Simulation summary

formula & space group & case & experiment & functional & remark & result \\
\hline
TiMoCoAl & Pmmm, no. 47 & - & - & PBE & - & mean density of states in a window of roughly ±0.2 eV centred on E$_F$ 1.105 states/eV per atom; mean Fermi velocity ⟨v$_F$⟩ 2.952 10⁵ m/s \\
CsCl-type CsBr & Pm-3m & - & - & PET-OMAD-S (machine-learned potential) & - & V/N 38.1 Å³/atom \\
Cd$_2$Sn$_2$S$_3$Se & Cm, no. 8 & - & - & PBE+SOC & - & calculated energy gap 0.16 eV \\
MnFeTe$_2$ & P$\bar{3}$m1, no. 164 & - & - & r2SCAN & doubtful & mean density of states in a window of roughly ±0.2 eV centred on E$_F$ 0.361 states/eV per atom; spin polarisation near the Fermi level 50.44 % \\
RbPt$_2$S$_3$ & R$\bar{3}$m, no. 166 & - & - & MACE-MPA-0 (machine-learned potential) & - & bulk modulus B 30 GPa \\
Nb5Ga13 & Cmmm & -2% uniaxial strain along [001] & Nb5Ga13 (Cmmm): a = 3.778, b = 40.335, c = 3.778 Å (diffraction, on the paper's own axes) & PBE & - & length of lattice vector a 3.834 Å; cell length b 40.83 Å; c-axis length 3.722 Å; density ρ 7.815 g/cm3; average nearest-neighbor distance 2.672 Å; shortest Ga–X distance (X in the first shell) 2.623 Å \\
Ga$_3$InSb$_4$ & P$\bar{4}$3m, no. 215 & - & - & PBEsol & - & V/N 30.1 Å³/atom \\
SrSc$_2$ZrO$_6$ & R32, no. 155 & - & - & MACE-MPA-0 (machine-learned potential) & - & V/N 13.0 Å³/atom \\
In2B2SbP3 & Fmm2 & - & - & HSE06 & - & calculated energy gap 0.00 eV \\
PdNiSn$_2$ & Pmc2$_1$, no. 26 & under uniaxial strain of -1.5% in the [010] direction & - & PBEsol & - & mean density of states in a window of roughly ±0.2 eV centred on E$_F$ 0.278 states/eV per atom; uniaxial tensile stress (negative in compression) -0.591 GPa \\
cubic perovskite lead titanium oxide & - & at 10 GPa & PbTiO3 (P4mm) at ambient pressure: density = 7.9 g/cm³ (single crystal); PbTiO3 (cubic perovskite, Pm-3m) at ambient pressure: a = 3.96 Å & PBEsol & - & length of lattice vector a 3.857 Å; density ρ 8.771 g/cm3; average nearest-neighbor distance 2.088 Å; shortest O–X distance (X in the first shell) 1.929 Å; longest center-to-vertex distance in the O coordination polyhedron 1.929 Å; change in cell volume -4.601 % \\
BaI2 & Pnma & - & - & PBE & doubtful & direction-averaged hole mass m$_h$ (harmonic mean) 0.726 m_0 \\